Simulation summary

formula & symmetry & case & functional & V/N [Å^3/atom] & measured \\
\hline
Pb6S2SeTe3 & Pmmm & +0.75% biaxial strain in the (001) plane & PBEsol & 30.5 & - \\
Ti$_{6}$MnCo & I4/mmm & at 3 GPa & PBEsol & 14.2 & - \\
Fe$_{6}$PtGe & P4/mmm & - & PET-OMat-S (machine-learned potential) & 12.5 & - \\
bromoform (CHBr$_{3}$) & P6$_{3}$ & at 4.5 GPa & r²SCAN+D3(BJ) & 19.0 & - \\
BaPb$_{2}$Te$_{3}$ & P$\bar{3}$m1 & - & HSE06 & 37.5 & - \\
Y2BiS2 & I4/mmm & - & PBEsol & 26.7 & - \\
SrBi$_{2}$TiO$_{6}$ & R3 & at 12 GPa & PBEsol & 13.1 & - \\
FePt$_{5}$ & C2/m & +1% biaxial strain in the (100) plane & MEAM (force field) & 14.6 & - \\
AgIn$_{2}$AsS$_{2}$ & I$\bar{4}$m2 & - & MS2 & 25.8 & - \\
Au2ZnGeS2Se2 & Fmm2 & - & r2SCAN & 22.8 & - \\
ordered Si$_{0.5}$Ge$_{0.125}$Sn$_{0.375}$ & P3m1 & +1.6% biaxial strain in the (0001) plane & PBEsol & 26.1 & - \\
MgMnSi & P4/nmm & - & rVV10 & 15.6 & - \\
BaYLiSe3 & P21/m & - & HSE06 & 27.7 & - \\
RbIBr$_{2}$ (rubidium dibromoiodide) & R$\bar{3}$m & - & HSE06 & 55.7 & - \\
C10H8Cl2AgI2N2 & P-1 & - & r²SCAN+D3(BJ)-ATM & 13.8 & - \\
C$_{16}$H$_{22}$O$_{8}$ & P$\bar{1}$ & at 3 GPa & r²SCAN+D3(BJ) & 7.8 & C16H22O8 (P-1) at ambient pressure: volume 9.77 Å³/atom (293 K, diffraction) \\